GGA-PBEsol run on Cd2MoC2 (space group Imm2) finished: volume = 18.0 Å³/atom
vdW-DF run on VAsCl (space group Amm2), -4.5% biaxial (100) strain at constant perpendicular cell length (remark: doubtful: the cell may not be fully relaxed) finished: density of states within about 0.4 eV of the Fermi energy = 0.615 states/eV per atom, largest local magnetic moment (spin contribution) = 1.098 μ_B
PET-OMAD-S (machine-learned potential) run on CsLaS2 (space group R-3m), +3% biaxial (0001) strain at constant perpendicular cell length finished: strain energy per atom = 14.00 meV atom⁻¹, ⟨σ_∥⟩ (tension positive) = 2.157 GPa
PBE+D3(BJ) run on NbWS4 (space group P-6m2), +3% biaxial (0001) strain at constant perpendicular cell length finished: density of states within about 0.2 eV of the Fermi energy = 0.461 states/eV per atom, strain energy per atom = 25.46 meV atom⁻¹, ⟨σ_∥⟩ (tension positive) = 7.385 GPa
MACE-MPA-0 (machine-learned potential) run on SnHf5N8 (space group R-3m), ε_biax = -2% in the (0001) plane finished: volume = 12.9 Å³/atom
GGA-PBEsol run on TiCrN2 (space group P-3m1) finished: volume = 8.9 Å³/atom
PBE+D3(BJ) run on SiS2-type BeI2 finished: a-axis length = 5.942 Å, lattice parameter b = 11.27 Å, lattice parameter c = 5.977 Å, theoretical density = 4.361 g/cc, mean nearest-neighbor separation = 2.418 Å, minimum first-shell distance around I = 2.418 Å [experimental value: a = 6.025, b = 11.316, c = 6.035 Å (diffraction, on the paper's own axes), density 4.325 g/cm³ (orthorhombic, 298 K)]
r²SCAN run on Ti7CN6 (space group R-3m), [1-100] axis strained by -3.6%, remaining dimensions unchanged finished: calculated band gap = 0.00 eV
r²SCAN run on V8Cr2O15F5 (space group Amm2) finished: largest local magnetic moment (spin contribution) = 2.870 μ_B
LDA run on LaYAl2O6 (space group P4/mmm) finished: m_h* (harmonic average over directions) = 0.802 m₀
r²SCAN run on W2AlC (space group P63/mmc) finished: density of states within about 0.2 eV of the Fermi energy = 0.614 states/eV per atom
GGA-PBE run on ScGa2AlO6 (space group R3) finished: E_form = -2.49 eV/atom
HSE06@PBE run on CdInAlO4 (space group Imma), +4.5% biaxial strain in the (001) plane, other dimensions held finished: calculated band gap = 2.38 eV
GGA-PBEsol run on PbSiGe2 (space group Pm), P1 site ordering, fraction of unlike pairs = 67% (remark: doubtful: it includes the strain energy of another functional's geometry) finished: E_form = 0.23 eV/atom
GGA-PBE run on Cu2GaAlO4 (space group C2/m) finished: volume = 10.9 Å³/atom
HSE06@PBE run on ZrCl4 (space group P2/c) finished: calculated band gap = 5.18 eV
GGA-PBE run on Mn5S4Se (space group R3m), in the Cd5S4Se lattice finished: m_h* (harmonic average over directions) = 0.441 m₀, largest local magnetic moment (spin contribution) = 4.793 μ_B
HSE run on monoclinic Cr3Te4 finished: calculated band gap = 0.00 eV
HSE06@PBE run on Ba2ZrSnO6 (space group P4/mmm), ε_biax = -2.4% in the (001) plane finished: calculated lowest direct bandgap = 4.571 eV [experimental value: unstrained BaZr0.5Sn0.5O3 (alloy, Pm-3m): band gap 4.2 eV (UV-vis diffuse reflectance at room temperature)]
MACE-MPA-0 (machine-learned potential) run on SnGe3Si2N8 (space group Pm) (remark: without LO-TO splitting) finished: highest-frequency Γ mode without LO–TO splitting = 882 cm^-1
MACE-MPA-0 (machine-learned potential) run on Hf2ZrTiO8 (space group P-42m), ε_biax = -2.4% in the (001) plane finished: volume = 10.8 Å³/atom
GGA-PBEsol run on TiSiC2 (space group Cm) finished: a-axis length = 14.15 Å, lattice parameter b = 3.169 Å, lattice parameter c = 6.375 Å, theoretical density = 3.576 g/cc, mean nearest-neighbor separation = 1.927 Å, interaxial angle β in the conventional cell = 103.0 deg
PET-MAD-S 1.6 (machine-learned potential) run on In5P4As (space group R3m) finished: G_H = 28.26 GPa, Hill Young's modulus E_H = 73.74 GPa, Poisson's ratio (Hill) = 0.305, empirical-model Hv = 4.267 GPa, polycrystalline longitudinal sound velocity = 4.535 km/s, polycrystalline shear wave velocity = 2.403 km/s
rev-vdW-DF2 run on Mo6GaP (space group Pm-3) (remark: doubtful: it includes the strain energy of another functional's geometry) finished: E_form = -0.19 eV/atom
GGA-PBE run on Co4Al3B2 (space group P4/mmm) finished: calculated gap between occupied and unoccupied bands at the sampled k-points (may overestimate the band gap, reported as 0 below 0.1 eV) = 0.00 eV
GGA-PBEsol run on RbKTe3 (space group Cmc21) finished: lowest zone-center optical phonon frequency (negative if imaginary) = 41.57 cm^-1
GGA-PBEsol run on TaNbC (space group P3m1), P3m1 order with 40% unlike pairs (remark: doubtful: it includes the strain energy of another functional's geometry) finished: E_form = -0.61 eV/atom
r²SCAN run on cubic Laves phase LaAl2 (space group Fd-3m) finished: a-axis length = 8.125 Å, theoretical density = 4.777 g/cc, mean nearest-neighbor separation = 3.038 Å [experimental value: a = 8.149 Å (powder XRD), density 4.74 g/cm³ (X-ray density)]
LDA run on Sn3Si5 (space group C2/c), uniaxial strain ∥ [100]: -2.4% finished: effective mass of electrons = 0.26 m₀
LDA run on WMo3S8 (space group P-6m2) (remark: doubtful: it includes the strain energy of another functional's geometry) finished: E_form = -1.07 eV/atom
MACE-MPA-0 (machine-learned potential) run on MnRuPtNi9 (space group P4mm) finished: volume = 11.8 Å³/atom
PBE+D3(BJ) run on TlInNP (space group R3m) finished: D(E_F) = 0.193 states/eV per atom